Computed values

| crystal | space group | case | functional | remark | result | expt. |
|---|---|---|---|---|---|---|
| Fe2Ni5Pd5 | Pmmm | 1 + 1 superlattice | PET-OMat-S (machine-learned potential) | - | G_VRH 74.32 GPa; VRH-averaged elastic modulus E 190.6 GPa; Poisson's ratio (Voigt–Reuss–Hill average) 0.282; v_L (polycrystal) 4.948 km/s; shear sound speed (polycrystalline) 2.725 km/s; elastic-constant Debye temperature T_D 385.0 K | - |
| tetragonal zinc diarsenide | No. 98 | - | PET-MAD-S 1.6+D3(BJ) (machine-learned potential) | - | G_VRH 31.98 GPa; VRH-averaged elastic modulus E 79.64 GPa; second-order elastic constant C11 70.53 GPa; second-order elastic constant C12 43.37 GPa; second-order elastic constant C13 34.67 GPa; second-order elastic constant C33 105.8 GPa | - |
| tetragonal Co2IrPtZr8 | No. 90 | m/n superlattice, m = 2, n = 2 | PET-OMat-S (machine-learned potential) | - | G_VRH 21.03 GPa; VRH-averaged elastic modulus E 59.61 GPa; Poisson's ratio (Voigt–Reuss–Hill average) 0.418; v_L (polycrystal) 4.120 km/s; shear sound speed (polycrystalline) 1.550 km/s; elastic-constant Debye temperature T_D 194.4 K | - |
| SnPbBiSbO4Cl2 | Cm | 2 + 2 superlattice | MACE-MPA-0 (machine-learned potential) | - | G_VRH 16.71 GPa; VRH-averaged elastic modulus E 44.18 GPa; Poisson's ratio (Voigt–Reuss–Hill average) 0.322; v_L (polycrystal) 3.097 km/s; shear sound speed (polycrystalline) 1.588 km/s; elastic-constant Debye temperature T_D 195.7 K | - |
| tetragonal AuCaCoGe2 | No. 119 | - | PET-OMat-S (machine-learned potential) | - | G_VRH 30.90 GPa; VRH-averaged elastic modulus E 81.88 GPa; second-order elastic constant C11 122.0 GPa; second-order elastic constant C12 41.53 GPa; second-order elastic constant C13 63.61 GPa; second-order elastic constant C33 123.7 GPa | - |
| hexagonal ordered FrZn0.5Cd0.5As | No. 187 | m/n superlattice, m = 1, n = 1 | hybrid DFT (HSE06) | - | G_VRH 16.55 GPa; VRH-averaged elastic modulus E 41.44 GPa; second-order elastic constant C11 69.62 GPa; second-order elastic constant C12 27.90 GPa; second-order elastic constant C13 6.99 GPa; second-order elastic constant C33 42.41 GPa | - |
| monoclinic CoFeNiPt | No. 6 | m/n superlattice, m = 2, n = 2 | PET-OMat-S (machine-learned potential) | - | G_VRH 88.98 GPa; VRH-averaged elastic modulus E 219.0 GPa; Poisson's ratio (Voigt–Reuss–Hill average) 0.231; v_L (polycrystal) 4.534 km/s; shear sound speed (polycrystalline) 2.682 km/s; elastic-constant Debye temperature T_D 382.5 K | - |
| hexagonal ordered Mo0.5W0.5N2 | No. 187 | m/n superlattice, m = 1, n = 1 | PET-OMAD-S (machine-learned potential) | - | G_VRH 197.3 GPa; VRH-averaged elastic modulus E 496.3 GPa; second-order elastic constant C11 517.7 GPa; second-order elastic constant C12 192.4 GPa; second-order elastic constant C13 218.1 GPa; second-order elastic constant C33 868.2 GPa | - |
| tetragonal ordered Si0.5Sn0.25Ge0.25 | No. 115 | m/n superlattice, m = 1, n = 1 | MACE-MPA-0 (machine-learned potential) | - | G_VRH 29.95 GPa; VRH-averaged elastic modulus E 78.66 GPa; Poisson's ratio (Voigt–Reuss–Hill average) 0.313; empirically estimated Vickers hardness 4.523 GPa; v_L (polycrystal) 5.128 km/s; shear sound speed (polycrystalline) 2.675 km/s | - |
| cubic CoCr3 | No. 223 | - | MACE-MPA-0 (machine-learned potential) | - | G_VRH 83.81 GPa; VRH-averaged elastic modulus E 212.7 GPa; second-order elastic constant C11 282.5 GPa; second-order elastic constant C12 88.50 GPa; second-order elastic constant C44 76.01 GPa; max. Γ phonon freq. (computed cell) 182.7 cm-1 | - |
| orthorhombic CaGeIrPtSi | No. 25 | m/n superlattice, m = 1, n = 1 | SevenNet-0 (machine-learned potential) | - | G_VRH 22.26 GPa; VRH-averaged elastic modulus E 63.10 GPa; max. Γ phonon freq. (computed cell) 355.8 cm-1; Poisson's ratio (Voigt–Reuss–Hill average) 0.417; v_L (polycrystal) 4.015 km/s; shear sound speed (polycrystalline) 1.515 km/s | - |
| antifluorite dimagnesium carbide | - | - | PBEsol+D3 | - | G_VRH 86.02 GPa; VRH-averaged elastic modulus E 200.7 GPa; second-order elastic constant C11 290.8 GPa; second-order elastic constant C12 5.05 GPa; second-order elastic constant C44 60.48 GPa; Poisson's ratio (Voigt–Reuss–Hill average) 0.167 | - |
| monoclinic ordered NbAl0.5Ga0.5 | No. 13 | m/n superlattice, m = 2, n = 2 | PET-OMat-S (machine-learned potential) | - | G_VRH 68.38 GPa; VRH-averaged elastic modulus E 176.7 GPa; Poisson's ratio (Voigt–Reuss–Hill average) 0.292; v_L (polycrystal) 5.811 km/s; shear sound speed (polycrystalline) 3.150 km/s; elastic-constant Debye temperature T_D 406.8 K | - |
| SrAgAu4 | P-6m2 | - | PET-MAD-S 1.6 (machine-learned potential) | - | G_VRH 26.77 GPa; VRH-averaged elastic modulus E 73.08 GPa; second-order elastic constant C11 117.8 GPa; second-order elastic constant C12 65.95 GPa; second-order elastic constant C13 75.41 GPa; second-order elastic constant C33 155.9 GPa | - |
| CsK2Au3As2 | R-3m | - | PET-OMAD-S+D3(BJ) (machine-learned potential) | - | G_VRH 14.55 GPa; VRH-averaged elastic modulus E 38.23 GPa; second-order elastic constant C11 51.74 GPa; second-order elastic constant C12 22.60 GPa; second-order elastic constant C13 24.81 GPa; second-order elastic constant C33 62.28 GPa | - |
| rutile germanium dioxide | No. 136 | - | DFT (r2SCAN) | - | G_VRH 151.9 GPa; VRH-averaged elastic modulus E 380.2 GPa; second-order elastic constant C11 342.2 GPa; second-order elastic constant C13 177.7 GPa; second-order elastic constant C33 577.8 GPa; second-order elastic constant C44 159.1 GPa | shear modulus = 150.8 GPa (rutile structure, 298 K, isotropic average), Young's modulus = 378 GPa (tetragonal), C11 = 337.2 GPa (single crystal, ultrasonics), C13 = 187.4 GPa (rutile structure, 298 K), C33 = 599.4 GPa (rutile structure, 298 K), C44 = 161.5 GPa (rutile structure, 298 K) |
| GdLuO3 | P3m1 | 1 + 1 superlattice | DFT (r2SCAN) | - | G_VRH 46.48 GPa; VRH-averaged elastic modulus E 126.6 GPa; max. Γ phonon freq. (computed cell) 507.9 cm-1; highest spin moment of any atom 6.748 Bohr magnetons; Poisson's ratio (Voigt–Reuss–Hill average) 0.362; v_L (polycrystal) 4.791 km/s | - |
| tetragonal CoFe4NiPt6 | No. 123 | m/n superlattice, m = 1, n = 1 | PET-OMat-S (machine-learned potential) | - | G_VRH 86.60 GPa; VRH-averaged elastic modulus E 222.9 GPa; second-order elastic constant C11 325.6 GPa; second-order elastic constant C12 51.51 GPa; second-order elastic constant C13 137.3 GPa; second-order elastic constant C33 267.3 GPa | - |
| monoclinic ordered Ba0.5Sr0.5Pb2 | No. 10 | m/n superlattice, m = 1, n = 1 | PET-OMAD-S (machine-learned potential) | doubtful: it relaxed to a cell whose proportions differ from the given one's by over 8% | G_VRH 12.11 GPa; VRH-averaged elastic modulus E 31.96 GPa; Poisson's ratio (Voigt–Reuss–Hill average) 0.320; v_L (polycrystal) 2.346 km/s; shear sound speed (polycrystalline) 1.208 km/s; elastic-constant Debye temperature T_D 123.0 K | - |
| cubic Cu3Hf | No. 221 | - | PET-OMat-S (machine-learned potential) | - | G_VRH 25.42 GPa; VRH-averaged elastic modulus E 71.25 GPa; second-order elastic constant C11 136.0 GPa; second-order elastic constant C12 113.0 GPa; second-order elastic constant C44 42.88 GPa; max. Γ phonon freq. (computed cell) 162.3 cm-1 | - |
| monoclinic ordered Cs1.5Rb0.5Sn2BiSb | No. 8 | m/n superlattice, m = 1, n = 1 | MACE-MPA-0 (machine-learned potential) | - | G_VRH 8.70 GPa; VRH-averaged elastic modulus E 22.30 GPa; max. Γ phonon freq. (computed cell) 137.9 cm-1; Poisson's ratio (Voigt–Reuss–Hill average) 0.282; v_L (polycrystal) 2.315 km/s; shear sound speed (polycrystalline) 1.276 km/s | - |
| Gd4BiSbO4 | Pmmn | 2 + 2 superlattice | MACE-MPA-0 (machine-learned potential) | - | G_VRH 32.62 GPa; VRH-averaged elastic modulus E 85.32 GPa; Poisson's ratio (Voigt–Reuss–Hill average) 0.308; v_L (polycrystal) 3.785 km/s; shear sound speed (polycrystalline) 1.994 km/s; elastic-constant Debye temperature T_D 241.7 K | - |
| tetragonal ordered FeCo2Al0.5Ga0.5 | No. 129 | m/n superlattice, m = 2, n = 2 | MACE-MPA-0 (machine-learned potential) | - | G_VRH 97.32 GPa; VRH-averaged elastic modulus E 253.6 GPa; Poisson's ratio (Voigt–Reuss–Hill average) 0.303; v_L (polycrystal) 6.621 km/s; shear sound speed (polycrystalline) 3.522 km/s; elastic-constant Debye temperature T_D 515.4 K | - |
| W2Co5Ir5 | Pmma | 2 + 2 superlattice | SevenNet-0 (machine-learned potential) | - | G_VRH 50.40 GPa; VRH-averaged elastic modulus E 141.8 GPa; Poisson's ratio (Voigt–Reuss–Hill average) 0.407; v_L (polycrystal) 4.375 km/s; shear sound speed (polycrystalline) 1.732 km/s; elastic-constant Debye temperature T_D 246.2 K | - |
| rhombohedral Ag3Mg3Pt2 | No. 166 | m/n superlattice, m = 1, n = 1 | EAM (force field) | - | G_VRH 19.87 GPa; VRH-averaged elastic modulus E 54.68 GPa; Poisson's ratio (Voigt–Reuss–Hill average) 0.376; v_L (polycrystal) 3.290 km/s; shear sound speed (polycrystalline) 1.467 km/s; elastic-constant Debye temperature T_D 189.1 K | - |
| monoclinic CrLi2Se4Ti | No. 10 | - | MACE-MPA-0 (machine-learned potential) | - | G_VRH 27.64 GPa; VRH-averaged elastic modulus E 69.67 GPa; max. Γ phonon freq. (computed cell) 266.2 cm-1; Poisson's ratio (Voigt–Reuss–Hill average) 0.260; v_L (polycrystal) 4.265 km/s; shear sound speed (polycrystalline) 2.428 km/s | - |
| Y6AsPTe4 | P21/m | 2 + 2 superlattice | MACE-MPA-0 (machine-learned potential) | - | G_VRH 34.85 GPa; VRH-averaged elastic modulus E 88.62 GPa; Poisson's ratio (Voigt–Reuss–Hill average) 0.271; v_L (polycrystal) 4.369 km/s; shear sound speed (polycrystalline) 2.447 km/s; elastic-constant Debye temperature T_D 269.2 K | - |
| LaPdAlGa | Amm2 | 1 + 1 superlattice | PET-MAD-S 1.6 (machine-learned potential) | - | G_VRH 24.69 GPa; VRH-averaged elastic modulus E 66.37 GPa; max. Γ phonon freq. (computed cell) 268.9 cm-1; Poisson's ratio (Voigt–Reuss–Hill average) 0.344; v_L (polycrystal) 3.970 km/s; shear sound speed (polycrystalline) 1.935 km/s | - |
| orthorhombic HfIrTi | No. 74 | - | PET-OMat-S (machine-learned potential) | - | G_VRH 75.55 GPa; VRH-averaged elastic modulus E 198.0 GPa; max. Γ phonon freq. (computed cell) 371.8 cm-1; Poisson's ratio (Voigt–Reuss–Hill average) 0.310; v_L (polycrystal) 4.541 km/s; shear sound speed (polycrystalline) 2.382 km/s | - |
| tetragonal Co2FeNi2 | No. 85 | m/n superlattice, m = 2, n = 2 | MACE-MPA-0 (machine-learned potential) | - | G_VRH 85.46 GPa; VRH-averaged elastic modulus E 222.4 GPa; Poisson's ratio (Voigt–Reuss–Hill average) 0.301; v_L (polycrystal) 5.891 km/s; shear sound speed (polycrystalline) 3.143 km/s; elastic-constant Debye temperature T_D 467.6 K | - |
| monoclinic Au4CuTi | No. 12 | m/n superlattice, m = 2, n = 2 | SevenNet-l3i5 (machine-learned potential) | - | G_VRH 13.95 GPa; VRH-averaged elastic modulus E 40.45 GPa; Poisson's ratio (Voigt–Reuss–Hill average) 0.450; v_L (polycrystal) 3.212 km/s; shear sound speed (polycrystalline) 0.973 km/s; elastic-constant Debye temperature T_D 128.6 K | - |
| Ga2TeS | P63mc | - | PET-OMat-S+D3(BJ) (machine-learned potential) | - | G_VRH 16.42 GPa; VRH-averaged elastic modulus E 41.60 GPa; second-order elastic constant C11 80.67 GPa; second-order elastic constant C12 21.51 GPa; second-order elastic constant C13 10.33 GPa; second-order elastic constant C33 40.26 GPa | - |